First-principles data

Task: estimate the r2SCAN result for ordered BaZr0.125Ti0.875O3 (I4mm, tetragonal).
Answer: computed energy band gap 2.25 eV

Q: What does r2SCAN give for the (012) surface of FeCo3B4 (Pm) (remark: on the FeCoB2 side of (012), O next to Fe, H to B, Co and Fe)?
A: The energy barrier for H2O dissociation from the molecularly adsorbed state (r²SCAN) is 1.12 eV, the r2SCAN E_act for surface dissociation of H2O (gas-phase initial state) is 0.47 eV and the energy of the H2O dissociation transition state with the r2SCAN functional is 0.472 eV.

Task: estimate the r2SCAN result for La13Ga2 (212) (P-1, triclinic).
Answer: specific surface energy 0.76 J m-2

Q: What does r2SCAN give for defect chalcopyrite ZnAl2Se4?
A: The volume per atom is 24.2 Å³ per atom.
In experiments on it, the volume is 23.58 Å³/atom (diffraction).

Q: What does r2SCAN+rVV10 give for the (100) surface of Cu2MgIn2S5 (Cm) (remark: may be polar)?
A: The specific surface energy is 0.81 J m-2.

Task: estimate the r2SCAN+rVV10 result for Cu3InTe4 (I-42m).
Answer: heat of formation -0.19 eV per atom

Task: estimate the r2SCAN result for La6InSi2 (Immm, orthorhombic).
Answer: heat of formation -0.56 eV per atom

Q: What does G₀W₀@r2SCAN (with r2SCAN's spin-orbit coupling added) give for NbON (I4_1md, tetragonal)?
A: The computed direct QP gap (G₀W₀+SOC) is 2.37 eV and the computed offset of the smallest direct gap above the band gap in G0W0 with SOC is 0.39 eV.

Task: estimate the r2SCAN+rVV10 result for Nb3Sb2Te5 (I-43m, cubic).
Answer: heat of formation -0.50 eV per atom

Q: What does r2SCAN give for the (100) surface of AsTe (Fm-3m)?
A: The vacuum work function is 4.35 eV.

Q: What does r2SCAN give for the (10-12) surface of HfZr (P-6m2)?
A: The specific surface energy is 1.99 J m-2.

Task: estimate the r2SCAN result for Ta9VO25 (I-4, tetragonal).
Answer: incompressibility 186 GPa

Q: What does r2SCAN give for interstitial S in Zr2TaC3 (I4/mmm) (remark: with one C atom pushed out of its site, with the framework broken)?
A: The binding energy of a single interstitial S atom is -2.88 eV.

Q: What does r2SCAN give for Ru3Rh13 (Amm2, orthorhombic)?
A: The magnetic moment is 0.00 μB/atom.

Task: estimate the r2SCAN+rVV10 with independent particles and HSE06's gap, at 589 nm result for barite-type BaSeO4 (gap: HSE06, wavelength: 589, thickness: 500).
Answer: index of refraction at λ = 589 nm (if hν is below the direct bandgap) 1.77 and birefringence at 589 nm (if below the direct band gap) 0.037

Q: What does PBEsol give for LaAu2 (Imma)?
A: The volume per atom is 23.0 Å³ per atom.

Task: estimate the HSE06+D3 result for alpha-CdP2.
Answer: computed energy band gap 2.12 eV
In the lab, CdP2 (phase not stated) shows a band gap of 2.02 eV.

Q: What does r2SCAN+rVV10 give for AgBi3Te5 (01-13) (P3m1, trigonal)?
A: The specific surface energy is 0.44 J m-2.

Task: estimate the r2SCAN result for a neutral missing oxygen atom in LaCrO3 (R-3c, rhombohedral) (O-rich limit).
Answer: formation energy E_f 5.47 eV

Q: What does r2SCAN give for LaB2O4Cl (P-1)?
A: The computed energy band gap is 4.97 eV.

Q: What does r2SCAN give for perovskite BaUO3 (Pnma, orthorhombic)?
A: The elongation of the equilibrium crystal habit is 1.02, the equilibrium crystal shape (ECS) flatness is 1.02, the mean surface energy of the equilibrium morphology is 0.717 J m-2 and the formation energy of a 5 nm nanoparticle is -3.314 eV per atom.

Task: estimate the HSE06 result for Ag2CdSiTe4 (I-4, tetragonal).
Answer: computed energy band gap 1.47 eV

Q: What does HSE06 give for Ga2Si2O7 (C2/m)?
A: The computed direct band gap is 5.69 eV and the computed E_gap with SO coupling is 5.69 eV.

Q: What does r2SCAN give for Ag2CuSbTe4 (110) (I-42m, tetragonal)?
A: The specific surface energy is 0.25 J m-2.

Task: estimate the PBE0 result for ordered Zr0.875Ti0.125P2O7 (P-1, triclinic).
Answer: heat of formation -2.77 eV per atom

Q: What does r2SCAN give for FeCo2 (110) (P4/mmm, tetragonal) (remark: on (110), next to Co and Fe)?
A: The energy barrier for N2 dissociation from the molecularly adsorbed state (r²SCAN) is 1.63 eV, the r2SCAN E_act for surface dissociation of N2 (gas-phase initial state) is 1.27 eV, the dissociative chemisorption energy of N2 with fragments on neighbouring sites at the r²SCAN level is -0.72 eV and the energy of the N2 dissociation transition state with the r2SCAN functional is 1.270 eV.

Task: estimate the HSE06 result for CaPb3Te4 (Cmmm, orthorhombic).
Answer: computed energy band gap 1.32 eV

Task: estimate the r2SCAN result for AlTi7N8 (Fm-3m, cubic).
Answer: theoretical density 5.26 g/cm^3, E_hull (compound itself excluded from the hull) 72 meV per atom, atomization energy per atom 6.50 eV per atom and density of states at the Fermi level 0.42 per eV per atom

Task: estimate the r2SCAN+U result for Mn2Fe3W(PO4)6 (R3, rhombohedral).
Answer: volume per atom 12.5 Å³ per atom

Q: What does r2SCAN give for Ti2CrB6 (P6/mmm, hexagonal) (remark: the magnetic order is undecided)?
A: The magnetic moment is 0.00 μB/atom.

Q: What does r2SCAN give for Ca3GeH2 (Cmcm, orthorhombic)?
A: The theoretical density is 2.65 g/cm^3, the E_hull (compound itself excluded from the hull) is 23 meV per atom and the atomization energy per atom is 3.15 eV per atom.

Task: estimate the r2SCAN result for Ba2Cd2(PO4)2(TeO3) (P2_1/c, monoclinic).
Answer: incompressibility 54 GPa